Relaxed structures from a DFT study of interstitial Fe in GeSi (F-43m); ordered model

They can include metastable forms, forms that only their symmetry keeps from distorting, and reference structures, such as a clean host or a free molecule. Many lattices were held, and may come from another functional.

A supercell with the defect (1 Fe, 32 Ge and 32 Si atoms, charge +1, net moment 3 μB), relaxed in r2SCAN:
65
Lattice="0 11.1066 0 -11.1066 0 0 0 0 11.1066" pbc="T T T"
Ge -5.55 -0.001 -0.001
Ge -0.019 0.005 0.046
Ge -8.325 2.773 0.006
Ge -2.812 2.839 0.035
Ge -5.565 5.561 0.004
Ge -8.321 8.339 0.009
Ge -2.783 8.315 0.007
Si -9.709 1.395 1.395
Si -4.167 1.386 1.39
Si -6.941 4.163 1.39
Si -1.378 4.185 1.406
Si -9.719 6.942 1.377
Si -4.171 6.936 1.395
Si -6.936 9.728 1.394
Si -1.401 9.694 1.398
Ge -8.331 -0.001 2.78
Ge -2.776 -0.001 2.773
Ge -5.553 2.778 2.777
Ge 0 2.776 2.777
Ge -8.326 5.561 2.765
Ge -2.781 5.561 2.789
Ge -5.553 8.331 2.777
Ge 0 8.315 2.777
Si -9.728 4.185 4.148
Si -6.94 1.386 4.163
Si -1.397 1.395 4.159
Si -4.166 4.163 4.164
Si -6.935 6.936 4.159
Si -1.388 6.942 4.176
Si -9.705 9.694 4.155
Si -4.171 9.728 4.159
Ge -11.087 0.005 5.508
Ge -8.295 2.839 5.519
Ge -2.782 2.773 5.548
Ge -5.541 5.561 5.55
Ge -8.323 8.315 5.547
Ge -2.786 8.339 5.545
Ge -5.557 -0.001 5.554
Ge -0.004 5.547 5.56
Si -9.646 1.392 6.87
Si -4.171 1.395 6.933
Si -1.392 4.144 6.938
Si -9.707 6.929 6.931
Si -4.154 6.942 6.942
Si -6.932 9.694 6.929
Si -1.385 9.715 6.945
Si -6.924 4.185 6.952
Ge -8.284 0.005 8.311
Ge -2.822 0.006 8.35
Fe 0 0.096 8.33
Ge -5.553 2.776 8.33
Ge 0 2.756 8.33
Ge -8.336 5.547 8.334
Ge -2.77 5.547 8.326
Ge -5.553 8.315 8.33
Ge 0 8.286 8.33
Si -6.935 1.395 9.727
Si -9.715 4.144 9.722
Si -4.182 4.185 9.708
Si -6.953 6.942 9.718
Si -1.399 6.93 9.729
Si -9.721 9.715 9.716
Si -4.175 9.694 9.732
Si -1.46 1.392 9.791
Ge -11.102 5.547 11.1

A supercell with the defect (1 Fe, 108 Ge and 108 Si atoms, charge +1, net moment 3 μB), relaxed in r2SCAN:
217
Lattice="0 16.6599 0 -16.6599 0 0 0 0 16.6599" pbc="T T T"
Ge -11.1 -0.001 0.001
Ge -0.017 0.018 0.011
Ge -13.872 2.783 0.004
Ge -8.329 2.777 0
Ge -11.103 5.555 -0.001
Ge -5.565 5.565 0.005
Ge -13.882 8.331 0.001
Ge -8.334 8.335 0.001
Ge -2.777 8.329 0.001
Ge -11.11 11.11 0.002
Ge -5.555 11.104 0
Ge 0.001 11.099 0.002
Ge -13.875 13.873 0.028
Ge -8.331 13.882 0.001
Ge -2.781 13.873 0.005
Ge -2.837 2.835 0.06
Si -15.261 1.396 1.385
Si -9.715 1.389 1.391
Si -4.185 1.377 1.408
Si -12.488 4.17 1.393
Si -6.945 4.166 1.39
Si -1.379 4.183 1.407
Si -15.269 6.941 1.389
Si -9.718 6.943 1.39
Si -4.167 6.944 1.39
Si -12.495 9.718 1.39
Si -6.944 9.718 1.39
Si -1.39 9.714 1.391
Si -15.28 12.486 1.397
Si -9.719 12.494 1.39
Si -4.17 12.487 1.394
Si -12.488 15.279 1.396
Si -6.942 15.268 1.389
Si -1.397 15.261 1.386
Ge -13.883 0.001 2.779
Ge -8.328 0 2.777
Ge -2.774 -0.001 2.78
Ge -11.104 2.777 2.778
Ge -5.564 2.781 2.787
Ge 0.001 2.774 2.778
Ge -13.881 5.554 2.777
Ge -8.331 5.555 2.778
Ge -2.781 5.565 2.788
Ge -11.106 8.331 2.777
Ge -5.555 8.332 2.778
Ge 0.001 8.328 2.776
Ge -13.881 11.104 2.78
Ge -8.33 11.107 2.777
Ge -2.776 11.104 2.778
Ge -11.104 13.882 2.779
Ge -5.554 13.882 2.777
Ge 0 13.884 2.78
Si -12.495 1.391 4.166
Si -6.948 1.386 4.171
Si -1.388 1.387 4.167
Si -15.269 4.165 4.165
Si -9.719 4.165 4.167
Si -4.167 4.166 4.169
Si -12.494 6.942 4.166
Si -6.942 6.942 4.166
Si -1.387 6.948 4.172
Si -15.272 9.715 4.165
Si -9.718 9.717 4.165
Si -4.166 9.718 4.167
Si -12.495 12.494 4.166
Si -6.943 12.494 4.166
Si -1.392 12.494 4.166
Si -15.272 15.271 4.166
Si -9.717 15.271 4.165
Si -4.166 15.268 4.166
Ge -11.105 0.001 5.551
Ge -5.553 0 5.552
Ge 0.001 0 5.553
Ge -13.881 2.778 5.553
Ge -8.333 2.778 5.556
Ge -2.777 2.777 5.552
Ge -11.106 5.554 5.553
Ge -5.555 5.555 5.555
Ge 0.001 5.553 5.551
Ge -13.882 8.329 5.552
Ge -8.33 8.331 5.553
Ge -2.778 8.335 5.558
Ge -11.105 11.106 5.553
Ge -5.554 11.107 5.554
Ge 0 11.105 5.551
Ge -13.882 13.883 5.552
Ge -8.329 13.883 5.552
Ge -2.777 13.882 5.554
Si -15.271 1.388 6.939
Si -9.72 1.388 6.944
Si -4.167 1.389 6.939
Si -12.495 4.166 6.942
Si -6.943 4.165 6.942
Si -1.39 4.167 6.938
Si -15.271 6.94 6.939
Si -9.718 6.941 6.942
Si -4.166 6.943 6.942
Si -12.494 9.716 6.94
Si -6.942 9.717 6.942
Si -1.388 9.721 6.945
Si -15.27 12.49 6.937
Si -9.716 12.493 6.94
Si -4.166 12.494 6.942
Si -12.491 15.27 6.938
Si -6.942 15.271 6.94
Si -1.388 15.27 6.94
Ge -13.877 0.001 8.322
Ge -8.327 0.001 8.328
Ge -2.778 0 8.323
Ge -16.658 2.779 8.322
Ge -11.107 2.779 8.331
Ge -5.554 2.777 8.327
Ge -13.881 5.556 8.328
Ge -8.33 5.554 8.329
Ge -2.776 5.555 8.327
Ge -11.105 8.33 8.329
Ge -5.553 8.33 8.33
Ge 0.001 8.328 8.327
Ge -13.882 11.103 8.326
Ge -8.329 11.106 8.329
Ge -2.778 11.11 8.333
Ge -11.102 13.883 8.326
Ge -5.556 13.882 8.328
Ge 0 13.878 8.322
Si -12.495 1.385 9.719
Si -6.942 1.391 9.718
Si -1.399 1.4 9.705
Si -15.278 4.172 9.712
Si -9.718 4.166 9.718
Si -4.17 4.17 9.711
Si -12.494 6.942 9.718
Si -6.942 6.942 9.718
Si -1.391 6.943 9.718
Si -15.27 9.713 9.713
Si -9.716 9.716 9.717
Si -4.166 9.718 9.719
Si -12.486 12.486 9.709
Si -6.943 12.494 9.718
Si -1.385 12.497 9.721
Si -15.252 15.252 9.701
Si -9.714 15.27 9.715
Si -4.173 15.279 9.712
Ge -16.654 16.653 11.049
Ge -11.098 0.001 11.101
Ge -5.556 0.001 11.107
Ge -13.874 2.799 11.097
Ge -8.33 2.778 11.105
Ge -2.78 2.783 11.096
Ge -11.104 5.556 11.104
Ge -5.553 5.554 11.105
Ge 0.001 5.558 11.106
Ge -13.882 8.33 11.105
Ge -8.329 8.329 11.106
Ge -2.777 8.331 11.105
Ge -11.102 11.103 11.105
Ge -5.556 11.104 11.105
Ge 0.001 11.099 11.101
Ge -13.871 13.873 11.095
Ge -8.329 13.883 11.106
Ge -2.805 13.873 11.098
Si -15.251 1.373 12.475
Si -9.715 1.388 12.494
Si -4.161 1.396 12.485
Si -12.489 4.172 12.502
Si -6.941 4.164 12.493
Si -1.396 4.165 12.484
Si -15.271 6.943 12.495
Si -9.716 6.94 12.495
Si -4.165 6.941 12.493
Si -12.49 9.713 12.493
Si -6.942 9.715 12.496
Si -1.388 9.715 12.494
Si -15.251 12.476 12.474
Si -9.714 12.49 12.494
Si -4.174 12.486 12.504
Si -1.372 15.243 12.468
Si -12.477 15.252 12.476
Si -6.942 15.271 12.496
Ge -8.329 0 13.883
Ge -2.786 0.018 13.9
Fe -0.029 0.025 13.911
Ge -11.099 2.779 13.881
Ge -5.555 2.774 13.882
Ge -0.015 2.797 13.899
Ge -13.882 5.558 13.883
Ge -8.327 5.553 13.882
Ge -2.774 5.556 13.882
Ge -11.104 8.328 13.883
Ge -5.553 8.328 13.883
Ge 0.001 8.33 13.882
Ge -13.877 11.099 13.883
Ge -8.327 11.105 13.883
Ge -2.778 11.099 13.883
Ge -16.652 13.825 13.875
Ge -11.099 13.878 13.883
Ge -5.556 13.884 13.884
Ge -13.826 16.653 13.878
Si -12.482 1.4 15.283
Si -6.943 1.387 15.271
Si -1.449 1.461 15.333
Si -15.26 4.165 15.28
Si -9.715 4.167 15.273
Si -4.184 4.184 15.263
Si -12.494 6.943 15.274
Si -6.949 6.948 15.271
Si -1.388 6.943 15.271
Si -15.271 9.715 15.271
Si -9.722 9.722 15.272
Si -4.168 9.714 15.274
Si -12.497 12.497 15.268
Si -6.943 12.494 15.275
Si -1.4 12.481 15.284
Si -15.246 15.244 15.256
Si -9.716 15.27 15.271
Si -4.162 15.261 15.28
Ge -5.556 -0.001 16.658
Ge 0.001 5.556 16.658

A supercell with the defect (1 Fe, 32 Ge and 32 Si atoms, charge +1, net moment 3 μB), relaxed in PBEsol with r2SCAN's correction to the forces for the k-mesh:
65
Lattice="0 11.1205 0 -11.1205 0 0 0 0 11.1205" pbc="T T T"
Ge -0.011 0.006 0.036
Ge -8.334 2.782 0.006
Ge -2.807 2.827 0.027
Ge -5.57 5.567 0.004
Ge -2.785 8.329 0.007
Ge -8.336 8.354 0.006
Si -9.718 1.393 1.394
Si -4.17 1.385 1.391
Si -6.948 4.169 1.393
Si -1.375 4.181 1.403
Si -4.173 6.943 1.394
Si -9.731 6.952 1.381
Si -6.945 9.737 1.395
Si -1.4 9.711 1.395
Ge -2.778 0 2.778
Ge -11.119 2.774 2.783
Ge -5.56 2.781 2.781
Ge -8.338 5.567 2.771
Ge -2.783 5.566 2.79
Ge -5.559 8.339 2.78
Ge 0.001 8.332 2.782
Ge -8.341 11.117 2.786
Si -6.951 1.385 4.171
Si -1.4 1.394 4.171
Si -9.739 4.183 4.157
Si -4.172 4.169 4.169
Si -6.944 6.943 4.165
Si -1.387 6.951 4.181
Si -9.721 9.71 4.17
Si -4.175 9.737 4.166
Ge -11.107 0.006 5.533
Ge -8.316 2.825 5.536
Ge -2.785 2.782 5.555
Ge -5.55 5.567 5.558
Ge -0.003 5.555 5.566
Ge -8.332 8.327 5.553
Ge -2.785 8.354 5.556
Ge -5.566 11.117 5.562
Si -9.687 1.392 6.907
Si -4.173 1.393 6.939
Si -1.393 4.151 6.948
Si -9.718 6.938 6.939
Si -6.949 9.71 6.942
Si -6.937 4.183 6.96
Si -4.16 6.952 6.952
Si -1.378 9.726 6.961
Ge -8.313 0.006 8.328
Fe -0.007 0.066 8.348
Ge -11.116 2.767 8.337
Ge -5.562 2.774 8.34
Ge -8.345 5.555 8.344
Ge -2.773 5.557 8.337
Ge -11.118 8.299 8.339
Ge -5.561 8.332 8.341
Ge -2.815 0.006 8.352
Si -6.951 1.394 9.741
Si -9.727 4.151 9.734
Si -4.183 4.181 9.716
Si -1.401 6.94 9.742
Si -6.961 6.951 9.728
Si -9.74 9.726 9.72
Si -4.174 9.711 9.741
Si -1.428 1.389 9.769
Ge -5.557 0 11.119
Ge -11.116 5.557 11.115
